{"compound": "ordered Zn0.4Cd0.6S0.8Te0.2", "space_group": "I-4m2, No. 119", "method": "DFT-PBEsol", "calculated VBM–CBM gap [eV]": 0.36}
{"compound": "NiCuAl2", "space_group": "P4/mmm, No. 123", "system": "biaxially strained by +0.5% in the (100) plane", "method": "DFT-PBE", "calculated VBM–CBM gap [eV]": 0.00}
{"compound": "rutile GeO2", "method": "HSE06@PBE", "calculated VBM–CBM gap [eV]": 2.95, "experiment": "band gap = 4.68 eV (rutile, 10 K, optical absorption)"}
{"compound": "NbWS3Se", "space_group": "P3m1, No. 156", "system": "uniaxial strain ε = -2% along [11-20]", "method": "DFT-PBE", "calculated VBM–CBM gap [eV]": 0.00}
{"compound": "ScGe2SbTe5", "space_group": "P3m1, No. 156", "system": "biaxially strained by +0.5% in the (0001) plane", "method": "rev-vdW-DF2", "calculated VBM–CBM gap [eV]": 0.38}
{"compound": "Ba2LaTaO6", "space_group": "C2/m, No. 12", "method": "HSE06@PBE", "calculated VBM–CBM gap [eV]": 5.32}
{"compound": "Cu3GaN", "space_group": "Pm-3m, No. 221", "system": "P = 5 GPa", "method": "DFT-PBE", "calculated VBM–CBM gap [eV]": 0.00}
{"compound": "Cd3Se3O10", "space_group": "P21, No. 4", "system": "under biaxial strain of -4.5% in the (010) plane, other dimensions fixed", "method": "PBE0@PBE", "calculated VBM–CBM gap [eV]": 5.77, "experiment": "unstrained Cd3Se3O10 (P21): band gap = 4.39 eV (298 K, UV-vis diffuse reflectance)"}
{"compound": "AsAl2BN4", "space_group": "Pm, No. 6", "method": "PBEsol0", "calculated VBM–CBM gap [eV]": 2.93}
{"compound": "Ru2GeSi", "space_group": "P21", "system": "-2.25% uniaxial strain along [010], other dimensions held", "method": "HSE06@PBE", "remark": "doubtful: the step to a band edge, which was taken from another method's bands, may not hold here", "calculated VBM–CBM gap [eV]": 0.15, "experiment": "unstrained RuSi0.5Ge0.5 (alloy, P213): band gap = 0.2 eV (electrical transport)"}
{"compound": "RbCdF3", "space_group": "Pm-3m, No. 221", "system": "using the CsCdF3 cell parameters", "method": "DFT-PBEsol", "calculated VBM–CBM gap [eV]": 2.90}
{"compound": "B32 NaTl", "method": "r2SCAN+SOC", "calculated VBM–CBM gap [eV]": 0.00}
{"compound": "LiNa2CuSe2", "space_group": "P-6m2, No. 187", "system": "biaxially strained by -1% in the (0001) plane", "method": "PBEsol0", "calculated VBM–CBM gap [eV]": 2.16}
{"compound": "Ti4Se3Te5", "space_group": "P3m1", "method": "rev-vdW-DF2", "calculated VBM–CBM gap [eV]": 0.00}
{"compound": "zincblende CdTe", "space_group": "F-43m, No. 216", "system": "uniaxial strain ε = -1.6% along [001]", "method": "DFT-HSE06", "calculated VBM–CBM gap [eV]": 1.42, "experiment": "unstrained CdTe (F-43m): band gap = 1.56 eV (0 K)"}
{"compound": "alpha-PbO2-type SnO2", "space_group": "Pbcn", "method": "DFT-PBE", "calculated VBM–CBM gap [eV]": 1.33, "experiment": "SnO2 (Pbcn): band gap = 3.74 eV (film, optical transmission)"}